Simulation summary

| formula | space group | case | functional | remark | result | measured |
|---|---|---|---|---|---|---|
| Sc5SiTe5 | P-1 | Se substituting for Te (site 3 of 3), 1 in 15 | r²SCAN+SOC | doubtful: it includes the strain energy of another functional's geometry | ΔE<sub>sub</sub> -0.78 eV | - |
| BaTaSe<sub>3</sub> | No. 194 | Sc dopant on a Ba site, 1 in every 6 substituted | PET-OMat-S (machine-learned potential) | - | ΔE<sub>sub</sub> 1.53 eV | - |
| Cu<sub>3</sub>ZnAl<sub>2</sub> | No. 74 | neutral Al on the Zn site, 24-atom supercell, elemental reference states | r²SCAN+D3(BJ) | doubtful: it includes the strain energy of another functional's geometry | defect formation enthalpy ΔH<sub>f</sub> 0.06 eV | - |
| MgCrP<sub>2</sub>O<sub>7</sub> | No. 5 | - | HSE | - | theoretical max. energy gap near E<sub>F</sub> 4.143 eV; theoretical E<sub>LUMO</sub> − E<sub>HOMO</sub> 4.143 eV; maximum local spin moment 3.405 Bohr magnetons | - |
| VCr<sub>4</sub>Ir<sub>5</sub> | No. 123 | Co dopant on an Ir site (site 3 of 3), with 10% cobalt | TASK | - | density of states within about 0.4 eV of the Fermi energy 0.914 states/eV per atom | - |
| Cs2AgCl | Cmcm | neutral Cl vacancy, 40-atom cell | GGA-PBEsol | - | total spin magnetic moment of the cell 0.960 Bohr magnetons; maximum local spin moment 0.026 Bohr magnetons | - |
| AuAgIn<sub>2</sub>Te<sub>4</sub> | No. 42 | - | r²SCAN0 | - | theoretical energy band gap 1.12 eV | - |
| Pb<sub>4</sub>CdS<sub>5</sub>(100) surface | No. 71 | d<sub>slab</sub> = 8.2 Å | HSE | - | theoretical direct gap E<sub>g</sub>,dir 2.128 eV | - |
| Ta<sub>3</sub>ZnC<sub>2</sub> | No. 194 | Ti dopant on a Ta site (6-fold site), 1 in every 24 substituted | GGA-PBEsol | - | density of states within about 0.4 eV of the Fermi energy 0.382 states/eV per atom | - |
| Ag<sub>2</sub>SnTe<sub>3</sub>(010) surface | No. 43 | d<sub>slab</sub> = 13.5 Å | PBEsol+D3(BJ) | doubtful: it includes the strain energy of another functional's geometry | surface formation energy 0.55 J/m2 | - |
| Mg<sub>2</sub>Ga<sub>2</sub>Te<sub>2</sub>Se<sub>3</sub> | No. 12 | - | BEEF-vdW | - | mean atomic volume 27.7 Å^3/atom | - |
| PdAu<sub>5</sub>In<sub>2</sub> | No. 55 | Zn dopant on an In site, with 12.5% zinc | r²SCAN | - | density of states within about 0.4 eV of the Fermi energy 0.331 states/eV per atom | - |
| Mg<sub>2</sub>YSnN | No. 123 | neutral vacancy on the Y sublattice, 30-atom supercell, elemental reference states | BEEF-vdW | doubtful: it includes the strain energy of another functional's geometry | defect formation enthalpy ΔH<sub>f</sub> 3.94 eV | - |
| NaAlSi | P4/nmm | Ga substituting for Si, 1 in 8 | DFT-LDA | doubtful | ΔE<sub>sub</sub> -0.07 eV | - |
| Ca<sub>3</sub>Mg<sub>2</sub>Ag | No. 123 | - | HSE | - | density of states within about 0.2 eV of the Fermi energy 0.652 states/eV per atom | - |
| germanium(II) iodide (GeI<sub>2</sub>) | No. 186 | Au dopant on a Ge site, 1 in every 8 substituted | HSE | - | theoretical max. energy gap near E<sub>F</sub> 1.622 eV; theoretical E<sub>LUMO</sub> − E<sub>HOMO</sub> 0.720 eV; total spin magnetic moment of the cell 1 Bohr magnetons; maximum local spin moment 0.286 Bohr magnetons | undoped GeI2 (P-3m1): band gap 2.59 eV (optical measurement) |